Compound, Space group, System, Functional, Remark, Result, measured
Pt3Ag5, R-3m, -, WC, doubtful, electronic density of states near the Fermi level (within about 0.2 eV) 0.391 states/eV per atom, -
L12 Fe3Ga, -, "+1.5% uniaxial strain along [111], other dimensions held", PBEsol, -, electronic density of states near the Fermi level (within about 0.2 eV) 0.548 states/eV per atom; Fermi-surface average of vF 2.663 10⁵ m/s; spin polarization ratio near the Fermi energy -13.28 %; highest spin magnetic moment among all atomic sites 2.329 Bohr magnetons; E_strained − E_unstrained 2.525 meV/atom; tension-positive uniaxial stress 5.199 GPa, unstrained Fe3Ga (Fm-3m): ordered moment = 2.5 μB (for Fe)